Crystal & Symmetry & System & experiment & Functional & Remark & Result \\
\hline
Hf$_4$C$_3$N & Cmmm, No. 65 & - & - & TM & - & cell volume per atom 12.1 Å^3/atom \\
Zn$_3$HgS$_2$Se$_2$ & C2, No. 5 & - & - & r²SCAN+D3(BJ) & - & electron effective mass m* 0.13 m0 \\
K3RbI4 & Cmmm & - & - & r²SCAN+D4 & - & electron effective mass m* 0.34 m0 \\
γ′-gallium monoselenide & - & - & GaSe (phase not stated): band gap 2.02 eV & HSE06+D3(BJ) & - & computed E$_g$ 1.73 eV \\
CaLa2Se4 & Fd-3m & - & - & GGA-PBEsol & - & Poisson's ratio (Voigt–Reuss–Hill average) 0.402; polycrystalline longitudinal elastic wave velocity v$_l$ 3.596 km s⁻¹; aggregate shear-wave velocity V$_S$ 1.457 km s⁻¹; Debye temperature from elastic constants 152.7 K \\
MnFe$_2$Ni & I4/mmm, No. 139 & +2% (001) biaxial strain & - & DFT-LDA & doubtful & density of states within about 0.2 eV of the Fermi energy 1.207 states/eV per atom; mean Fermi speed 2.236 10⁵ m/s; spin polarisation in the vicinity of the Fermi level -26.66 %; largest on-site spin moment 1.818 μB \\
Na6AgAuO2 & P-6m2 & - & - & LAK & - & electron effective mass m* 0.71 m0 \\
Ti2N2O & C2/m & - & - & GGA-PBEsol & - & lowest zone-centre optic mode frequency (negative when imaginary) 141.7 cm-1 \\
Nb$_4$W$_2$Mo$_3$ & P$\bar{3}$m1, No. 164 & - & - & HSE & doubtful: it includes the strain energy of another functional's geometry & enthalpy of formation -0.10 eV atom⁻¹ \\
trihafnium tetranitride & C2/m, No. 12 & - & Hf3N4 (I-43d): band gap 2.05 eV (soft X-ray absorption and emission spectroscopy) & mBEEF & - & computed min. direct gap 1.384 eV \\
V$_2$W & I4/mmm, No. 139 & in the Nb$_2$W lattice & - & r²SCAN & - & average nearest-neighbour interatomic distance 2.779 Å; average V-site bond length (14 nearest neighbors) 3.011 Å \\
copper aluminium ditelluride & R3m, No. 160 & under uniaxial strain of +3% in the [1$\bar{1}$00] direction & - & HSE & without LO-TO splitting & highest-frequency Γ mode without LO–TO splitting 381 cm-1 \\
AlB2-type BaGa$_2$ & - & - & - & GAM & - & cell volume per atom 31.9 Å^3/atom \\
Ti2BN & Cmcm & +1.5% shear strain between [100] and [010] & - & r²SCAN & - & density of states within about 0.2 eV of the Fermi energy 0.349 states/eV per atom; strain energy per atom 0.984 meV per atom; stress in shear 2.159 GPa \\
cristobalite-type boron arsenate & - & -2.4% (110) biaxial strain & unstrained BAsO4 (I-4): density 3.64 g/cm³; unstrained BAsO4 (tetragonal, I-4): a = 4.459, c = 6.796 Å & r²SCAN & - & lattice constant c 6.660 Å; crystal density 3.723 g/cc; average nearest-neighbour interatomic distance 1.504 Å; d$_{min}$(O–first shell) 1.466 Å; longest O–X distance (X = first-shell neighbor) 1.468 Å; strain along the (110) plane normal 1.669 % \\
MgCd$_4$S$_5$ & R3m, No. 160 & biaxially strained by -3.6% in the (11$\bar{2}$0) plane, cell otherwise fixed & - & PET-MAD-S 1.6 (machine-learned potential) & without LO-TO splitting & highest-frequency Γ mode without LO–TO splitting 407 cm-1 \\